cubic trilithium bismuthide, -2.25% uniaxial deformation along [111]; GW (G0W0 from PBE); computed E_g: 0.90 eV; vs experimental value: unstrained Li3Bi (Fm-3m): band gap 0.7 eV (thermal gap)
trigonal platinum disulphide (space group P-3m1), [1-100] axis strained by +3%, remaining dimensions unchanged; GFN1-xTB (tight binding); total energy per atom referenced to zero strain: -52.07 meV per atom; uniaxial stress (tension positive): 0.988 GPa
elemental rhodium; r2SCAN+rVV10; V/N: 13.7 Å3/atom; vs experimental value: volume 13.75 Å³/atom (diffraction)
zinc-blende GaP (space group F-43m); r²SCAN (remark: without LO-TO splitting); highest optical phonon frequency at Γ: 360 cm⁻¹; vs experimental value: highest zone-centre phonon 366 cm⁻¹ (300 K, infrared reflectivity)
rhombohedral MgZnO2 (space group R-3m), -1% uniaxial deformation along [0001]; GGA-PBEsol; lattice parameter a: 3.014 Å; lattice parameter c: 14.47 Å; crystal density: 5.323 g cm⁻³; average nearest-neighbour interatomic distance: 2.108 Å; minimum first-shell distance around O: 2.098 Å; d_max from O to its first coordination shell: 2.137 Å
monoclinic Ti2HfCN2 (space group C2/m); GGA-PBEsol; density of states within about 0.4 eV of the Fermi energy: 0.330 states/eV per atom; configurational energy (Imm2 ordering taken as zero): -3.270 meV per atom
hexagonal diplatinum silicide (space group P-62m), +1.2% uniaxial deformation along [0001]; r²SCAN; average Poisson strain: -0.429 %
argutite (germanium(IV) oxide), biaxial ε_∥ = -0.5%, (001) plane; GGA-PBE; electron effective mass: 0.23 mₑ
monoclinic Sn2GeSiN4 (space group Cm); PET-OMat-S (machine-learned potential); V/N: 13.7 Å3/atom
trigonal H2CdO2 (space group P-3m1), -1.5% uniaxial deformation along [0001]; MACE-MPA-0+D3(BJ) (machine-learned potential); V/N: 10.0 Å3/atom; vs experimental value: unstrained H2CdO2 (Cm): volume 9.85 Å³/atom (diffraction)
Ir3PdFe3 (space group R3); PET-OMat-S (machine-learned potential); C44: 78.48 GPa; polycrystalline Poisson's ratio ν (Hill average): 0.296; polycrystalline longitudinal elastic wave velocity v_l: 4.588 km/s; transverse sound velocity v_t of the polycrystalline aggregate: 2.471 km/s; Debye temperature (elastic): 344.0 K
trigonal Zr5S2Se8 (space group P-3m1); optB88-vdW; V/N: 25.5 Å3/atom
rhombohedral zinc silicon nitride (space group R3m); r2SCAN+D3(BJ); computed smallest direct gap: 1.077 eV
tetragonal Co2Cu (space group I4/mmm); RPBE (remark: doubtful: it includes the strain energy of another functional's geometry); formation energy from the elements: 0.13 eV atom⁻¹
TaVN2 (space group Imm2), -3% uniaxial strain along [010]; PET-OMAD-S (machine-learned potential); total energy per atom referenced to zero strain: 19.16 meV per atom; uniaxial stress (tension positive): -21.93 GPa
tetragonal Hg5Se4Te (space group I-4m2), [100] axis strained by +1.5%, remaining dimensions unchanged; Stillinger-Weber (force field); total energy per atom referenced to zero strain: 1.480 meV per atom; uniaxial stress (tension positive): 1.080 GPa
orthorhombic Mn3Co4Ge4 (space group Immm); GGA-PBE; formation energy from the elements: -0.09 eV atom⁻¹
monoclinic Ti2PdNiSi4 (space group Pm), +1.2% uniaxial deformation along [001]; GGA-PBEsol; density of states within about 0.2 eV of the Fermi energy: 0.472 states/eV per atom; total energy per atom referenced to zero strain: 0.645 meV per atom; uniaxial stress (tension positive): 1.167 GPa
monoclinic Ni3Sn2Sb2 (space group C2/m), +0.5% uniaxial deformation along [001]; GGA-PBE; V/N: 18.7 Å3/atom
orthorhombic Zr3GeO8 (space group Pmmm); r²SCAN; harmonic average of the effective mass of holes over crystal directions: 2.126 mₑ
rhombohedral Hf2Mo2C3 (space group R3m), biaxial ε_∥ = +1%, (11-20) plane; GGA-PBE; relative change in the (11-20) interplanar spacing: -0.766 %
rhombohedral In3Ga4P7 (space group R3m), biaxial ε_∥ = -4.5%, (0001) plane; PET-OMat-S (machine-learned potential); V/N: 21.7 Å3/atom
HfMoTi2O8 (space group P422); GGA-PBE; density of states within about 0.4 eV of the Fermi energy: 0.497 states/eV per atom
tetragonal silver monoiodide (space group P4/nmm); GFN1-xTB (tight binding) (remark: doubtful: it relaxed to a cell whose proportions differ from the given one's by over 8%); V/N: 31.4 Å3/atom; vs experimental value: AgI (P6mm): volume 34.45 Å³/atom (diffraction)